Simulation summary

We ran DFT-r2SCAN on CeFe3Rh12 (P4/mmm) and found that its volume is 14.2 Å³ per atom. We ran r²SCAN+U on FeSnF8 (C2/m) and found that its volume is 12.6 Å³ per atom. We ran DFT-r2SCAN on TiOF2 (R-3) and found that its volume is 17.5 Å³ per atom. We ran DFT-r2SCAN on CsNa5S3 (P4/nmm) and found that its volume is 25.4 Å³ per atom. We ran r²SCAN+rVV10 on Mg2HgAs2 (P3m1) and found that its volume is 21.5 Å³ per atom. We ran DFT-PBE on manganese monosilicide (Pm-3m) and found that its volume is 10.9 Å³ per atom. Experimentally, MnSi (P213) has a volume of 11.82 Å³/atom (diffraction). When Na5VO4(SO4) (P21) is calculated with DFT-r2SCAN, the volume is 14.8 Å³ per atom. We ran r²SCAN+rVV10 on Tl2SnTe2 (P-1) (without spin polarization) and found that its volume is 33.1 Å³ per atom.